First-principles data

DFT-PBEsol predicts that B1 SrSe (remark: without LO-TO splitting) has a highest Γ-point phonon frequency of 137 cm^-1. In the lab, it shows a zone-centre TO phonon of 141 cm⁻¹.

PET-MAD-S 1.6 (machine-learned potential) gives TiRuAgAl (I-4m2, no. 119) (remark: without LO-TO splitting) a highest Γ-point phonon frequency of 311 cm^-1.

DFT-PBEsol gives PbH2 (P42/mnm, no. 136) (remark: without LO-TO splitting) a highest Γ-point phonon frequency of 1068 cm^-1.

DFT-PBEsol predicts that HfSiC2 (P3m1, no. 156) (remark: without LO-TO splitting) has a highest Γ-point phonon frequency of 782 cm^-1.

CHGNet 0.3.0 (machine-learned potential) predicts that hexagonal close-packed Y (remark: without LO-TO splitting) has a highest Γ-point phonon frequency of 111 cm^-1.

DFT-r2SCAN predicts that CrB-type TaB (remark: without LO-TO splitting) has a highest Γ-point phonon frequency of 602 cm^-1.

EAM (force field) predicts that W3Ni (Pm-3m, no. 221) (remark: without LO-TO splitting) has a highest Γ-point phonon frequency of 183 cm^-1.

PET-OMat-S+D3(BJ) (machine-learned potential) predicts that ScYN2 (R3m, no. 160) (remark: without LO-TO splitting) has a highest Γ-point phonon frequency of 593 cm^-1.

DFT-PBE gives ordered Sc0.5In0.5N (P3m1, no. 156) (remark: without LO-TO splitting) a highest Γ-point phonon frequency of 551 cm^-1.

DFT-PBEsol predicts that zinc-blende BP (-1% [111] uniaxial strain) (remark: without LO-TO splitting) has a highest Γ-point phonon frequency of 826 cm^-1. When unstrained BP (zinc blende, F-43m) is measured, the highest zone-centre phonon is 794 cm⁻¹ (300 K, Raman scattering).

DFT-PBEsol gives B1 TiC (+2.25% shear deformation between [110] and [001]) (remark: without LO-TO splitting) a highest Γ-point phonon frequency of 552 cm^-1.

DFT-PBEsol gives MgAg2Cd (Fm-3m) (remark: without LO-TO splitting) a highest Γ-point phonon frequency of 217 cm^-1.